Simulation summary

2H-MoSe2 by PBE+U (remark: of the electrons alone, at long wavelengths) => refraction index 3.75, n_max − n_min 2.32 [lab value: refractive index = 3.26 (2H, at 400 nm, Kramers-Kronig reflectivity), size of the birefringence = 1.44 (layered, uniaxial, at 1550 nm, optically negative, spectroscopic ellipsometry)]
tetragonal AuCsI3 perovskite, structure relaxed with r2SCAN+rVV10 by DD-RSH-CAM => calculated direct band gap 0.89 eV [lab value: band gap = 1.31 eV (mixed-valence double perovskite, direct)]
double perovskite Ba2O6WZn, structure from r2SCAN relaxation by G₀W₀@HSE06 => calculated direct band gap 5.17 eV
hexagonal Be in P63/mmc, No. 194 by OFR2 => rigidity modulus μ of the isotropic aggregate 160 GPa, polycrystalline Young's modulus E 332 GPa, isotropic Poisson ratio ν 0.0396, single-crystal elastic constant C11 313 GPa, single-crystal elastic constant C12 25.9 GPa, single-crystal elastic constant C13 5.6 GPa [lab value: shear modulus = 147 GPa (isotropic), Young's modulus = 300 GPa (bulk), Poisson's ratio = 0.05 (isotropic), C11 = 292.3 GPa (single crystal, 298 K, adiabatic), C12 = 26.7 GPa (hcp, single crystal), C13 = 14 GPa (hcp, single crystal, 298 K)]
monoclinic InRbS2 in C2/c, No. 15 by BLYP => V/N 33.2 Å3/atom [lab value: volume = 29.33 Å³/atom (diffraction)]
pyrope (Al2Mg3O12Si3) by DFT-PBEsol (remark: the highest of several) => LO(Γ) frequency 1027 cm⁻¹
GdAl2 in Fd-3m by PBE+D3 => spin magnetic moment of Gd 7.17 μ_B
hexagonal AuEuSb in P63/mmc, No. 194 by r2SCAN, corrected for spin-orbit coupling => ΔEf -1.00 eV per atom